Compound  Space group  Case  Theory  Remark  Result  measured
Sn2MnO4  Fmmm  -  DFT (PBE)  -  magnetic moment per atom 0.00 μB/atom  -
Y2AuO4  I4/mmm  -  SevenNet-l3i5 (machine-learned potential)  -  volume per atom 14.0 Å3/atom  -
NaLi2CuTiSe4  P-42m  -1% biaxial strain in the (001) plane  DFT-LDA  -  calculated E_g (direct) 1.791 eV  -
W3NbS7Se  P3m1  -  PBE+D3(BJ)  -  volume per atom 18.0 Å3/atom  -
InGaAlN3  P3m1  -  PET-MAD-S 1.6 (machine-learned potential)  -  volume per atom 12.4 Å3/atom  -
Sn2GeSiO8  I-4  -  HSE06@PBE  -  calculated E_g (direct) 2.982 eV  -
LuTaN2F2  P-4m2  -  DFT (PBE)  -  volume per atom 12.1 Å3/atom  -
GeSi3  P3m1  +2.4% biaxial strain in the (0001) plane  CHGNet 0.3.0 (machine-learned potential)  -  volume per atom 21.8 Å3/atom  -
cubic LaAlO3  -  -3% uniaxial strain along [110]  DFT (PBE)  -  calculated E_g (direct) 3.310 eV  unstrained LaAlO3 (R-3c): band gap 5.6 eV (single crystal, optical measurement)
WMo3S4Te4  P3m1  -  rVV10  -  E_f -0.45 eV atom⁻¹  -
Pb3Ti2SnO9  P4mm  -1.5% biaxial strain in the (001) plane  r2SCAN meta-GGA  -  calculated bandgap 2.00 eV  -
Ge5Si11  Pm  -2% biaxial strain in the (010) plane  r2SCAN0  -  calculated bandgap 1.25 eV  -
BaSrTi2O6  Pm  +0.8% biaxial strain in the (100) plane  DFT (PBEsol)  doubtful  reciprocal of the direction-averaged inverse hole effective mass 1.166 mₑ  -
Sr2HfPbO6  Fm-3m  -  r2SCAN meta-GGA  -  E_f -2.72 eV atom⁻¹  -
Pb3HgSe4  R-3m  -  DFT (PBEsol)  -  volume per atom 26.9 Å3/atom  -
W2MoSi6  C222  -0.75% biaxial strain in the (001) plane  DFT (PBEsol)  -  lowest zone-center optical phonon frequency (negative if imaginary) 156.5 cm^-1  -
cubic Laves phase NaAu2  -  -  vdW-DF-cx  -  DOS near E_F (about ±0.2 eV) 0.232 states/eV per atom  -
WSiC2  P63mc  -  DFT (PBE)  -  C33 462.6 GPa; C44 84.69 GPa  -
Ag3Pd3Sn2  P-6m2  -  MACE-MPA-0 (machine-learned potential)  -  C44 22.27 GPa; VRH Poisson's ratio 0.373; longitudinal acoustic velocity (polycrystalline average) 3.598 km s⁻¹; transverse sound velocity v_t of the polycrystalline aggregate 1.621 km s⁻¹; Debye temperature from elastic constants 208.4 K  -
TaNbS8  P422  -  r2SCAN meta-GGA  doubtful: it includes the strain energy of another functional's geometry  E_f -0.64 eV atom⁻¹  -
Ca10As5ClBr4  R-3m  -  PET-OMat-S (machine-learned potential)  -  Voigt–Reuss–Hill shear modulus 18.04 GPa; isotropic Young's modulus in the Voigt–Reuss–Hill (VRH) scheme 45.19 GPa; C11 64.71 GPa; C12 20.65 GPa; C13 15.15 GPa; C33 47.09 GPa  -
Bi2FeAlO6  R3  +2.25% uniaxial strain along [0001], other dimensions held  DFT (PBEsol)  not the ground state  maximum site-projected spin moment 3.949 Bohr magnetons; strain energy E_s 2.674 meV/atom; σ (uniaxial, tension positive) 3.650 GPa  -
ZnO  R-3m  on the lattice of NiO  rSCAN  -  calculated bandgap 1.83 eV  ZnO (phase not stated): band gap 3.4 eV (intrinsic, undoped)
MnRh2O4  Fd-3m  +1.2% biaxial strain in the (001) plane  CHGNet 0.3.0 (machine-learned potential)  -  volume per atom 12.0 Å3/atom  -